Simulation summary

RbCuHf2Te5 (P2_1/m, no. 11) by r²SCAN → crystal density 6.28 g/cm³, energy above the convex hull of competing phases 11 meV per atom, cohesive energy 4.13 eV per atom
TiCoGa (P-62m, no. 189) by GGA-PBE → E_form -0.50 eV per atom
Cs3YBr6 (P4_2/m, no. 84) by r²SCAN+rVV10 → E_form -2.16 eV per atom
MgWO4 (Cmcm, no. 63) by r²SCAN → magnetic moment per atom 0.00 Bohr magnetons per atom
orthorhombic MoTe2 by r²SCAN+D4 → theoretical bandgap 0.00 eV [measured: MoTe2 (P63/mmc): band gap 1.04 eV (unstrained, layered flake in photodetector)]
EuPt4Ag (F-43m, no. 216) by r²SCAN (remark: the magnetic order is undecided) → maximum local moment m_max 6.64 μB, μ_0M 0.73 T, absolute value of the spin polarization at E_F 40 %, FM stabilisation energy against the most favourable competing order 1 meV per magnetic atom
HfZr2O6 (P4_2/nmc, no. 137) by r²SCAN → E_form -3.73 eV per atom
Cs2RbAgF4 (I4/mmm, no. 139) by r²SCAN → E_form -2.37 eV per atom
LaVOS2 (Pnma, no. 62), element: V by PBEsol+U+V (U and V by linear response) → E_g (PBEsol+U+V) 1.90 eV
MnO (R-3m, no. 166) by GGA-PBE → mean atomic volume 10.9 A^3/atom [measured: MnO (Fm-3m): volume 10.97 Å³/atom (diffraction)]
Na3LaSb2 (P2_1/m, no. 11) by r²SCAN+rVV10 → theoretical direct gap E_g^dir 1.31 eV
Pb(BF4)F (P-42_1m, no. 113) by r²SCAN → magnetic moment per atom 0.00 Bohr magnetons per atom
CsBe2F5 (P321, no. 150) by GGA-PBE → mean atomic volume 17.2 A^3/atom [measured: CsBe2F5 (P4132): volume 15.62 Å³/atom (diffraction)]
layered LiRhO2 by r²SCAN → crystal density 6.27 g/cm³, energy above the convex hull of competing phases -29 meV per atom, cohesive energy 4.60 eV per atom
Sr2Th3Pa2O13 (R-3m, no. 166) by r²SCAN → mean atomic volume 14.7 A^3/atom
Ca(OH)2 (Fdd2, no. 43) by r²SCAN+rVV10 → E_form -2.00 eV per atom [measured: Ca(OH)2 (P-3m1): formation enthalpy -986.09 kJ/mol, or -2.044 eV/atom (single crystal, 298.15 K, solution calorimetry)]
LiSnS2 (Fd-3m, no. 227) by GGA-PBEsol → E_form -0.77 eV per atom
L10 FeNi (P4/mmm) by GGA-PBE → μ_0M (PBE) 1.71 T
MnCoRhSi (F-43m, no. 216) by GGA-PBE → mean atomic volume 12.4 A^3/atom
ordered K0.5Li0.5F (Pna2_1, no. 33) by DD-r²SCANH → minimum direct energy gap less the fundamental gap with the dielectric-dependent hybrid DD-r²SCANH 0.00 eV
ScNbGe (Pnma, no. 62) by r²SCAN → crystal density 6.18 g/cm³, energy above the convex hull of competing phases 80 meV per atom, cohesive energy 5.42 eV per atom, density of states at the Fermi energy 0.62 per eV per atom
Na7LiTe (P4/nmm, no. 129) by GGA-PBE → crystal density 1.60 g/cm³, energy above the convex hull of competing phases 25 meV per atom, cohesive energy 1.60 eV per atom, density of states at the Fermi energy 0.35 per eV per atom
CaGaAl (P-6m2) by r²SCAN → bulk modulus K 38 GPa
KVMoO6 (Cm, no. 8) by r²SCAN+rVV10 → mean atomic volume 14.2 A^3/atom